[LDA+U] Ba2TiPbO6 (space group Amm2, No. 38), (001) plane strained biaxially by +3%: volume = 14.4 Å³ per atom
[GGA-PBE] SrPbTi2O6 (space group P4/mmm, No. 123), (001) plane strained biaxially by +1.5%: volume = 12.6 Å³ per atom
[MACE-MPA-0 (machine-learned potential)] RhTa3O8 (space group P2/m, No. 10): volume = 12.1 Å³ per atom
[GGA-PBE] MnO2 (manganese dioxide) (space group I41/amd, No. 141) (remark: not the ground state): volume = 10.6 Å³ per atom; vs experiment: MnO2 (P42/mnm): volume 9.25 Å³/atom (diffraction)
[r²SCAN] Ni2AgSn (space group Fm-3m, No. 225), (111) plane strained biaxially by +0.8%: volume = 14.5 Å³ per atom
[r²SCAN] Cu3Se2 (space group P-421m, No. 113): volume = 17.4 Å³ per atom; vs experiment: volume 17.54 Å³/atom (diffraction)
[WC] ordered Al0.5Ga0.5Sb (space group P4/mmm, No. 123): volume = 23.2 Å³ per atom
[GGA-PBE] NaBaIn2GaP4 (space group P-42m, No. 111), -3% strain applied along the [001] axis: volume = 28.3 Å³ per atom
[r2SCAN+D4] CsCl-type potassium bromide: volume = 31.0 Å³ per atom; vs experiment: KBr (Fm-3m): volume 35.94 Å³/atom (diffraction)
[GGA-PBE] SiO2 (silica) (space group C2, No. 5): volume = 17.5 Å³ per atom; vs experiment: SiO2 (P3221): volume 12.55 Å³/atom (diffraction)
[GGA-PBE] TaNbSi (space group P3m1, No. 156): volume = 17.7 Å³ per atom
[PET-MAD-S 1.6 (machine-learned potential)] 15R-zinc sulfide, at 6 gigapascals: volume = 18.3 Å³ per atom; vs experiment: ZnS (15-layer polytype, R3m) at ambient pressure: volume 19.85 Å³/atom (diffraction)